In the lab, Bi4O7 (P-1) shows a volume of 15.47 Å³/atom (diffraction). Calculations on Bi4O7 (space group P-1) with r²SCAN yield a volume of 15.6 Å³ per atom.
Calculations on TiTa2C3 (space group Immm) with r²SCAN yield a bulk modulus of 315 GPa.